compound	symmetry	case	method	remark	result	measured
cation-ordered orthorhombic zinc titanium nitride	-	-	the study of doping limits (r2SCAN, against HSE06's band edges)	-	upper limit of the Fermi level under n-type doping, measured down from the CBM 0.91 eV; VBM-referenced Fermi energy at the hole-doping limit 1.55 eV	-
Co2Te3O8	C2/c, monoclinic	(111) surface	the study of adsorption in HSE06+D4 (starting from r2SCAN's structures)	-	E_ads of H2O (HSE06+D4) -0.92 eV; E_ads of NH3 (HSE06+D4) -1.02 eV; E_ads(H2O) − E_ads(NH3) (HSE06+D4) 0.10 eV	-
kesterite Cu2ZnSnSe4	I-4	-	r2SCAN+rVV10	-	K0 68 GPa	-
ZnMnO3	R-3, rhombohedral	(0001) surface	r2SCAN+rVV10	-	γ_surf 0.9 J/m2	-
MgIrGe	Pnma, orthorhombic	-	DFT-r2SCAN	-	ΔHf -0.5 eV per atom	-
BiSb3Te6	R3m	(0001) surface	r2SCAN+rVV10	-	γ_surf 0.2 J/m2	-
AgCuGa2Te2Se2	C2	-	r2SCAN+rVV10	-	net magnetization 0.0 μB/atom	-
LaMg3Sb3	R-3	-	r2SCAN+rVV10	-	elastic shear modulus 27 GPa; elastic modulus 66 GPa	-
Ba3Zn4	Cmcm, orthorhombic	-	r2SCAN+rVV10	-	mean atomic volume 30 Å3/atom	-
Co7Ge8NbTe8	P1, triclinic	(012) surface, non-spin-polarized	DFT-r2SCAN	may be polar	γ_surf 0.9 J/m2	-
AgAlP2Se6	C2, monoclinic	-	DFT-HSE06	-	calculated minimum vertical gap between the valence and conduction bands 2.28 eV	-
cubic strontium germanate	-	-	DFT-HSE06	-	calculated energy band gap 2.0 eV	band gap = 2.7 eV (cubic perovskite)